According to PBEsol+D3(BJ), cubic Cu2S in Pn-3m, #224 has a calculated Eg^dir of 1.336 eV. Experiment gives Cu2S (γ (chalcocite), P21/c) a smallest direct gap of 1.7 eV (film, 300 K, transmission and reflection).
According to HSEsol, cubic AlN in Fm-3m, #225 has a calculated Eg^dir of 7.210 eV. In the lab, AlN (F-43m) shows a smallest direct gap of 5.93 eV (film, spectroscopic ellipsometry).
According to HSE06@PBE, 6H-SiC in P63mc (+2% biaxial strain in the (0001) plane, other dimensions held) has a calculated Eg^dir of 4.165 eV. Experimentally, unstrained SiC (cubic, F-43m) has a smallest direct gap of 6.0 eV (300 K).
At the B3LYP level, tetragonal perovskite TiBaO3 (-3% biaxial strain in the (100) plane) shows a calculated Eg^dir of 3.701 eV. When unstrained TiBaO3 (tetragonal, P4mm) is measured, the smallest direct gap is 3.05 eV (single crystal, 298 K, from k^2 extrapolation, optical absorption edge).